Q: What does TASK give for Pb2HfZrO6 [Imm2]?
A: The hole effective mass (harmonic mean over directions) is 1.328 m0.

Q: What does r2SCANh give for Mg2CdZnSe4 [P-4m2]?
A: The theoretical energy gap is 2.77 eV.

Q: What does PET-MAD-S 1.6 (machine-learned potential) give for ordered In2Se2.5S0.5 [Pm]?
A: The bulk modulus is 31 GPa.

Task: estimate the HSE06 result for TaVSn2 [I4mm] (at 3 GPa).
Answer: cell volume per atom 20.1 Å³ per atom

Task: estimate the mBEEF result for Nb2W [I4/mmm].
Answer: cell volume per atom 16.7 Å³ per atom

Task: estimate the r2SCAN result for Zr2AlC [P63/mmc] (on the lattice of Nb2AlC) (remark: without LO-TO splitting).
Answer: highest-frequency Γ mode without LO–TO splitting 663 cm^-1

Q: What does r2SCAN give for kesterite Cu2ZnGeTe4 (-2% axial strain in the [100] direction)?
A: The lattice constant c is 12.08 Å, the density ρ is 5.955 g/cm3, the avg. NN distance rNN is 2.575 Å, the distance from tellurium to the closest atom in its first coordination shell is 2.551 Å, the longest Te bond length in the first coordination shell is 2.642 Å and the mean lateral strain ε_lat is 0.724 %.
As measured, unstrained Cu2ZnGeTe4 (stannite, I-42m) has a density of 6.067 g/cm³ (300 K, X-ray).

Q: What does HSE06 give for BaAu [R-3m]?
A: The C44 is 3.94 GPa, the Voigt-Reuss-Hill Poisson ratio ν_VRH is 0.337, the longitudinal sound velocity vl (polycrystalline) is 2.068 km s⁻¹, the transverse elastic wave velocity in the polycrystal is 1.026 km s⁻¹ and the elastic Debye temperature θD is 98.68 K.

Q: What does PBEsol give for CaMgPO4F [C2/c]?
A: The εs is 17.4.

Q: What does PET-OMAD-S (machine-learned potential) give for In2B3P3As2 [R3m] (remark: without LO-TO splitting)?
A: The highest-frequency Γ mode without LO–TO splitting is 752 cm^-1.

Task: estimate the PET-MAD-S 1.6 (machine-learned potential) result for LiBaAs [P-6m2].
Answer: wavenumber of the lowest-lying optical phonon at the Brillouin zone centre (negative if imaginary) 85.62 cm^-1, directionally averaged lattice thermal conductivity κL at room temperature 3.506 W m⁻¹ K⁻¹, basal-plane (⊥ c) lattice thermal conductivity at room temperature 3.338 W m⁻¹ K⁻¹, c-axis lattice thermal conductivity at room temperature 3.841 W m⁻¹ K⁻¹ and average lattice thermal conductivity of the isotopically pure crystal at room temperature 3.577 W m⁻¹ K⁻¹

Q: What does vdW-DF2 give for In2SrF4 [I4/mmm]?
A: The bulk modulus is 18 GPa.

Task: estimate the LDA+SOC result for NbRh3 [Pm-3m].
Answer: density of states within about 0.2 eV of the Fermi energy 0.577 states/eV per atom

Q: What does rev-vdW-DF2 give for ScBiOS2 [Ima2]?
A: The theoretical energy gap is 1.06 eV.

Q: What does HSE06 give for ZrAuGa [P-6m2]?
A: The density of states within about 0.4 eV of the Fermi energy is 0.240 states/eV per atom.

Q: What does PET-OMAD-S+D3(BJ) (machine-learned potential) give for montroydite (HgO) [Pnma]?
A: The cell volume per atom is 15.4 Å³ per atom.
As measured, it has a volume of 16.07 Å³/atom (diffraction).

Task: estimate the HSE06 result for Al [Pm-3n] (remark: doubtful: the k-mesh, or the interpolation on it, may be too coarse).
Answer: density of states within about 0.2 eV of the Fermi energy 0.297 states/eV per atom

Task: estimate the BEEF-vdW result for Sr2LaNbO6 [C2/m].
Answer: cell volume per atom 15.6 Å³ per atom

Task: estimate the HISS result for PbZnTe2 [P-4m2] (same cell size and shape as HgZnTe2).
Answer: theoretical energy gap 0.43 eV

Q: What does HSE06 give for VO3 [P6322]?
A: The density of states within about 0.2 eV of the Fermi energy is 0.159 states/eV per atom, the spin polarisation near the Fermi level is -100 % and the largest local magnetic moment (spin contribution) is 0.448 μB.

Task: estimate the PET-OMat-S (machine-learned potential) result for Ti3Zn2Ga [P4/mmm] (-1.5% isotropic strain within the (001) plane).
Answer: elastic strain energy 2.268 meV/atom and average in-plane stress (tensile positive) -1.612 GPa

Task: estimate the PBEsol result for PtCd [P4/nmm].
Answer: density of states within about 0.2 eV of the Fermi energy 0.473 states/eV per atom, direction-averaged Drude plasma frequency 6.209 eV, in-plane Drude plasma frequency 6.554 eV, unscreened plasma frequency along c 5.453 eV, product of resistivity and electron mean free path, averaged over directions 9.791 10⁻¹⁶ Ω m² and ρλ perpendicular to the c-axis 8.378 10⁻¹⁶ Ω m²

Task: estimate the PBEsol result for Ra2LaMoO6 [Fm-3m].
Answer: density of states within about 0.2 eV of the Fermi energy 0.374 states/eV per atom

Task: estimate the PBEsol result for ordered Sc0.75In0.25N [I4/mmm].
Answer: cell volume per atom 11.6 Å³ per atom

Q: What does BEEF-vdW give for InSbSe3 [Cm]?
A: The theoretical energy gap is 0.62 eV.
In the lab, InSbSe3 (α, orthorhombic) shows a band gap of 1.1 eV.

Q: What does HISS give for Ba3Cu2O5 [Immm]?
A: The theoretical energy gap is 0.00 eV.

Task: estimate the r2SCAN result for monoclinic Ga2S3 [Cc].
Answer: εs 9.3
When Ga2S3 (γ, F-43m) is measured, the static permittivity is 7.5 (298 K, infrared reflectivity).

Q: What does r2SCAN+rVV10 give for TaCu2Al [P4/mmm] (remark: doubtful)?
A: The density of states within about 0.2 eV of the Fermi energy is 0.430 states/eV per atom and the average vF is 6.558 10⁵ m/s.

Q: What does PBEsol give for CaAl3Zn [I4mm]?
A: The C33 is 153.4 GPa, the C44 is 57.09 GPa, the direction-averaged Drude plasma frequency is 4.658 eV, the in-plane Drude plasma frequency is 5.436 eV, the unscreened plasma frequency along c is 2.449 eV and the product of resistivity and electron mean free path, averaged over directions is 20.73 10⁻¹⁶ Ω m².

Q: What does EAM (force field) give for TaNi3 [Pmmn]?
A: The cell volume per atom is 11.9 Å³ per atom.
In the lab, it shows a volume of 12.22 Å³/atom (diffraction).

Q: What does SevenNet-l3i5 (machine-learned potential) give for VWO2 [R-3m]?
A: The C11 is 584.6 GPa, the C12 is 1225 GPa, the C13 is 438.1 GPa, the C33 is 1595 GPa and the C44 is -170.2 GPa.

Task: estimate the r2SCAN+D3(BJ) result for NaZrO3 [C2/m].
Answer: εs 15.1